Simulation summary

PBEsol predicts that AgCu2 (space group Cm) has a mean density of states in a window of roughly ±0.4 eV centred on EF of 0.297 states/eV per atom.
MS-B86bl gives a neutral Co-on-Sn antisite in Zr6CoSn2 (space group P-62m) (27-atom cell) a mean density of states in a window of roughly ±0.4 eV centred on EF of 1.069 states/eV per atom.
r2SCAN gives D019 Ti3In (space group P63/mmc) a mean density of states in a window of roughly ±0.4 eV centred on EF of 1.122 states/eV per atom.
PBEsol gives V(Nb)⁰ (site 1 of 2) in Nb5MoSn2 (space group P-4m2) (32-atom cell) a mean density of states in a window of roughly ±0.4 eV centred on EF of 0.936 states/eV per atom.
HSE06 predicts that Cu5P2 (space group Ibam) has a mean density of states in a window of roughly ±0.4 eV centred on EF of 0.221 states/eV per atom.
HSE12s predicts that MgScGa (space group P31m) has a mean density of states in a window of roughly ±0.4 eV centred on EF of 0.258 states/eV per atom.
rev-vdW-DF2 gives CaMg8Rh4 (space group I4/mmm) (remark: doubtful: the average over energy may be far from the value at the Fermi level itself, and can even change the other way) a mean density of states in a window of roughly ±0.4 eV centred on EF of 0.556 states/eV per atom.
HISS gives In6Ga (space group C2/m) a mean density of states in a window of roughly ±0.4 eV centred on EF of 0.332 states/eV per atom.
r2SCAN predicts that Zr3Ru4Ga (space group R-3m) has a mean density of states in a window of roughly ±0.4 eV centred on EF of 0.378 states/eV per atom.
optB88-vdW gives Hf2Si (space group I4/mcm) a mean density of states in a window of roughly ±0.4 eV centred on EF of 0.471 states/eV per atom.
MGGAC gives In4N2PAs (space group P3m1) a mean density of states in a window of roughly ±0.4 eV centred on EF of 0.075 states/eV per atom.
v2-sregTM gives V(Hf)⁰ in ordered Hf0.5Zr0.5N (space group Pmmn) (32-atom cell) a mean density of states in a window of roughly ±0.4 eV centred on EF of 0.275 states/eV per atom.
PBEsol gives Si(As) in ordered In0.75Al0.25As0.25Sb0.75 (space group P3m1) (1 in 4) a mean density of states in a window of roughly ±0.4 eV centred on EF of 0.160 states/eV per atom.
HSE03 predicts that B(i)⁰ in Pt5Sn (space group C2/m) (36-atom cell) has a mean density of states in a window of roughly ±0.4 eV centred on EF of 0.543 states/eV per atom.
r2SCAN gives Ni(Co) in Ru3CoRh2Al6 (space group Cmmm) (1 in 4) a mean density of states in a window of roughly ±0.4 eV centred on EF of 0.424 states/eV per atom.
HSE06 gives B(Te) in NiAs-type ScTe (space group P63/mmc) (25% B) a mean density of states in a window of roughly ±0.4 eV centred on EF of 0.620 states/eV per atom.
HSE06 gives Lu(Y) (next to 3 S and 3 Se) in Y8CSe3S4 (space group R-3m) (1 in 16) a mean density of states in a window of roughly ±0.4 eV centred on EF of 0.292 states/eV per atom.
r2SCAN gives RuIn2BiO8 (space group Cmmm) (remark: doubtful: a missing or small moment may come from starting with too little spin, or none) a mean density of states in a window of roughly ±0.4 eV centred on EF of 0.195 states/eV per atom, a spin polarization near the Fermi level of 61.00 % and a max. atomic spin moment ms of 0.642 Bohr magnetons.
PBEsol predicts that 1T-VSe2 (space group P-3m1) has a mean density of states in a window of roughly ±0.4 eV centred on EF of 0.672 states/eV per atom, a spin polarization near the Fermi level of 31.76 % and a max. atomic spin moment ms of 1.083 Bohr magnetons.
r2SCAN-L predicts that V(Ni)⁰ in ZrNiCuZn (space group F-43m) (32-atom cell) has a mean density of states in a window of roughly ±0.4 eV centred on EF of 0.687 states/eV per atom.
PBEsol gives URhSn (space group P-62m) a mean density of states in a window of roughly ±0.4 eV centred on EF of 1.935 states/eV per atom, a spin polarization near the Fermi level of 78.97 % and a max. atomic spin moment ms of 1.899 Bohr magnetons. In experiments on URhSn (P-62m), the ordered moment is 2.1 μB (for U, neutron scattering).
vdW-DF-cx gives Cu2Al3 (space group P-3m1) a mean density of states in a window of roughly ±0.4 eV centred on EF of 0.264 states/eV per atom.
LDA predicts that RuIr2Co9 (space group P-6m2) has a mean density of states in a window of roughly ±0.4 eV centred on EF of 1.247 states/eV per atom, a spin polarization near the Fermi level of -7.94 % and a max. atomic spin moment ms of 1.637 Bohr magnetons.
PBEsol predicts that DyFe4Si2 (space group P42/mnm) has a mean density of states in a window of roughly ±0.4 eV centred on EF of 1.455 states/eV per atom, a spin polarization near the Fermi level of -46.39 % and a max. atomic spin moment ms of 4.770 Bohr magnetons.
HSE06 gives Ti3Pd (space group Pm-3n) a mean density of states in a window of roughly ±0.4 eV centred on EF of 0.878 states/eV per atom.
HSE12s predicts that MgCe2Cu2 (space group P4/mbm) has a mean density of states in a window of roughly ±0.4 eV centred on EF of 0.669 states/eV per atom, a spin polarization near the Fermi level of 5.25 % and a max. atomic spin moment ms of 1.036 Bohr magnetons.
HSE06 predicts that V(C)⁰ (next to 3 Ge and 1 Si) in ordered Ge0.5Si3.5C (space group R3m) (30-atom cell) has a mean density of states in a window of roughly ±0.4 eV centred on EF of 0.104 states/eV per atom.
PBEsol predicts that Ga(Pb) in PbRu2TiO6 (space group R3) (1 in 4) has a mean density of states in a window of roughly ±0.4 eV centred on EF of 0.600 states/eV per atom, a spin polarization near the Fermi level of -26.39 %, a total magnetic moment per cell of 6.08 Bohr magnetons and a max. atomic spin moment ms of 0.531 Bohr magnetons.
BEEF-vdW gives Hf(Al) in AlB2 (space group P6/mmm) (1 in 18) a mean density of states in a window of roughly ±0.4 eV centred on EF of 0.115 states/eV per atom.
r2SCAN gives Mo(V) in TiAl3-type VPd3 (1 in 8) a mean density of states in a window of roughly ±0.4 eV centred on EF of 0.843 states/eV per atom, a spin polarization near the Fermi level of 36.07 % and a max. atomic spin moment ms of 1.644 Bohr magnetons.
vdW-DF2 gives Br substituting for O in Zr3O (space group P6322) (1 in 6) a mean density of states in a window of roughly ±0.4 eV centred on EF of 0.789 states/eV per atom.
PBEsol gives Ti7As2S2 (space group Imm2) a mean density of states in a window of roughly ±0.4 eV centred on EF of 0.647 states/eV per atom.